* CsHf₂InSe₆ (space group Amm2), at 4 GPa: DFT (PBEsol) density of states within about 0.2 eV of the Fermi level 0.237 states/eV per atom
* S₂Se₂VW, 2D sheet, cell parameters taken from NbWS₂Se₂: MS2 density of states within about 0.2 eV of the Fermi level 0.473 states/eV per atom
* Ag₃Co (space group R3̄m): DFT (PBE) density of states within about 0.2 eV of the Fermi level 0.752 states/eV per atom, mean Fermi velocity 4.169 10⁵ m/s, spin polarisation near the Fermi level -62.86 %, largest spin moment on one atom 1.918 μB
* HfNbCrN3 (space group P3m1): DFT (PBEsol) density of states within about 0.2 eV of the Fermi level 0.358 states/eV per atom, spin polarisation near the Fermi level -6.91 %, largest spin moment on one atom 1.896 μB
* inverse Heusler Mn2CoSi (space group F-43m): DFT (PBEsol) density of states within about 0.2 eV of the Fermi level 0.760 states/eV per atom, mean Fermi velocity 1.400 10⁵ m/s, spin polarisation near the Fermi level 97.54 %, largest spin moment on one atom 2.435 μB
* GaMo (space group P4/mmm), at 3 GPa: r2SCAN+rVV10 density of states within about 0.2 eV of the Fermi level 0.798 states/eV per atom, mean Fermi velocity 6.182 10⁵ m/s
* GaMn₃ (space group Pm3̄n), ε_[111] = +1%, uniaxial: DFT (PBEsol) density of states within about 0.2 eV of the Fermi level 1.428 states/eV per atom, spin polarisation near the Fermi level 32.38 %, largest spin moment on one atom 0.307 μB, energy relative to the unstrained cell 0.647 meV/atom, uniaxial stress, positive in tension 1.988 GPa; vs experiment: unstrained GaMn3 (I4/mmm): ordered moment 2 μB (powder, for Mn, neutron diffraction)
* ZrN (zirconium mononitride) (space group P6₃/mmc), (0001) biaxial strain, ε = -3%: DFT (r2SCAN) density of states within about 0.2 eV of the Fermi level 0.282 states/eV per atom